Calculated properties

Crystal, Symmetry, System, Functional, Remark, Result, lab value
Sr2CoZnO2Se2, P3m1, -0.5% uniaxial strain along [11-20], CHGNet 0.3.0+D3(BJ) (machine-learned potential), not the ground state, frequency of the lowest Γ-point optical mode (negative values denote imaginary frequencies) 51.54 cm⁻¹, -
LiInSSe, "I2₁2₁2₁, No. 24", under uniaxial strain of +3% in the [100] direction, r2SCAN+D3(BJ), -, "frequency of the lowest Γ-point optical mode (negative values denote imaginary frequencies) 76.52 cm⁻¹; direction-averaged optical dielectric constant 5.003; n_avg (long-wavelength limit, mean over directions) 2.237", -
ZnAlAsS, "R3m, No. 160", -, WC, -, frequency of the lowest Γ-point optical mode (negative values denote imaginary frequencies) 66.52 cm⁻¹, -
CaMgSe₂, "R3m, No. 160", -, vdW-DF-C09, -, frequency of the lowest Γ-point optical mode (negative values denote imaginary frequencies) 105.7 cm⁻¹, -
BaSeSO₆, "R3, No. 146", -0.8% biaxial strain parallel to (0001), r2SCAN+D3(BJ), -, frequency of the lowest Γ-point optical mode (negative values denote imaginary frequencies) 61.92 cm⁻¹, -
alpha-cristobalite germanium(IV) oxide, "P4₁2₁2, No. 92", -0.5% biaxial strain parallel to (100), DFT (PBEsol), -, "frequency of the lowest Γ-point optical mode (negative values denote imaginary frequencies) 70.06 cm⁻¹; direction-averaged optical dielectric constant 3.001; n_avg (long-wavelength limit, mean over directions) 1.732", unstrained GeO2 (P42/mnm): electronic permittivity 4.4 (along c); unstrained GeO2 (amorphous): refractive index 1.571
Ca₂Mg₃Pd₂, "C2/m, No. 12", +2% biaxial strain parallel to (001), r2SCAN meta-GGA, -, frequency of the lowest Γ-point optical mode (negative values denote imaginary frequencies) 75.35 cm⁻¹, -
ordered In₀.₈Ga₀.₂P₀.₂As₀.₈, "R3m, No. 160", -, PET-OMat-S (machine-learned potential), -, frequency of the lowest Γ-point optical mode (negative values denote imaginary frequencies) 33.39 cm⁻¹, -
ordered ZnSe₀.₄Te₀.₆, "R3m, No. 160", -, MACE-MPA-0+D3(BJ) (machine-learned potential), -, frequency of the lowest Γ-point optical mode (negative values denote imaginary frequencies) 26.95 cm⁻¹, -
Ba₃Mg₂Cu₂As₄, "P3̄m1, No. 164", -, r2SCAN meta-GGA, -, frequency of the lowest Γ-point optical mode (negative values denote imaginary frequencies) 47.53 cm⁻¹, -
InAl₂B₂As₅, "R3m, No. 160", shear strain of +2.25% between the [112̄0] and [0001] directions, r2SCAN meta-GGA, -, frequency of the lowest Γ-point optical mode (negative values denote imaginary frequencies) 39.72 cm⁻¹, -
Pb4SSe2Te, R3m, at 6 GPa, PBE0, -, frequency of the lowest Γ-point optical mode (negative values denote imaginary frequencies) 44.32 cm⁻¹, -
ordered Ba₀.₅Sr₀.₅HfO₃, "R3, No. 146", at 5 GPa, DFT (PBEsol), -, "frequency of the lowest Γ-point optical mode (negative values denote imaginary frequencies) 112.3 cm⁻¹; direction-averaged optical dielectric constant 4.120; n_avg (long-wavelength limit, mean over directions) 2.030; extraordinary minus ordinary refractive index -0.083", -
Zr₈Pt₂AgAu, "I4/mmm, No. 139", -0.8% biaxial strain parallel to (100), r2SCAN meta-GGA, -, frequency of the lowest Γ-point optical mode (negative values denote imaginary frequencies) 42.58 cm⁻¹, -
Ga₃B₂As₅, "R3m, No. 160", -, r2SCAN meta-GGA, -, frequency of the lowest Γ-point optical mode (negative values denote imaginary frequencies) 51.72 cm⁻¹, -
PtCu2, Fm-3m, on the lattice of PtAl2, r2SCAN meta-GGA, -, frequency of the lowest Γ-point optical mode (negative values denote imaginary frequencies) 137.4 cm⁻¹, -
Ga2AlPAs2, I-4m2, at 0.5 GPa, r2SCAN meta-GGA, -, "frequency of the lowest Γ-point optical mode (negative values denote imaginary frequencies) 85.55 cm⁻¹; isotropic average of the lattice thermal conductivity tensor at 300 K 45.74 W m⁻¹ K⁻¹; in-plane (⊥ c) lattice thermal conductivity at 300 K 50.88 W m⁻¹ K⁻¹; κl,avg (300 K, no isotope scattering) 47.01 W m⁻¹ K⁻¹", -
lanthanum oxytelluride, "I4/mmm, No. 139", under uniaxial strain of +0.75% in the [110] direction, DFT (PBEsol), -, "frequency of the lowest Γ-point optical mode (negative values denote imaginary frequencies) 73.07 cm⁻¹; isotropic average of the lattice thermal conductivity tensor at 300 K 7.985 W m⁻¹ K⁻¹; in-plane (⊥ c) lattice thermal conductivity at 300 K 9.922 W m⁻¹ K⁻¹; c-axis lattice thermal conductivity at 300 K 4.111 W m⁻¹ K⁻¹; κl,avg (300 K, no isotope scattering) 8.204 W m⁻¹ K⁻¹", -
Cu₂CdSiSSe₃, "Cm, No. 8", "uniaxial [100] strain of +1.6%, laterally clamped", HSE06 hybrid DFT, -, frequency of the lowest Γ-point optical mode (negative values denote imaginary frequencies) 52.09 cm⁻¹, -
W2Al, I4/mmm, -, rev-vdW-DF2, -, frequency of the lowest Γ-point optical mode (negative values denote imaginary frequencies) 144.9 cm⁻¹, -
B2 NiMn, "Pm3̄m, No. 221", under uniaxial strain of +4.5% in the [111] direction, HSE06 hybrid DFT, -, frequency of the lowest Γ-point optical mode (negative values denote imaginary frequencies) 212.7 cm⁻¹, -
ordered In₀.₄Al₀.₆As, "I4̄m2, No. 119", -, DFT (PBEsol), -, frequency of the lowest Γ-point optical mode (negative values denote imaginary frequencies) 44.37 cm⁻¹, -
CoAlSi, P21/m, at 3 GPa, MACE-MPA-0 (machine-learned potential), -, frequency of the lowest Γ-point optical mode (negative values denote imaginary frequencies) 168.8 cm⁻¹, -
Ti3Pt2Si, P4/mmm, on the lattice of Ti3Pt2Ga, DFT (PBEsol), -, frequency of the lowest Γ-point optical mode (negative values denote imaginary frequencies) 63.68 cm⁻¹, -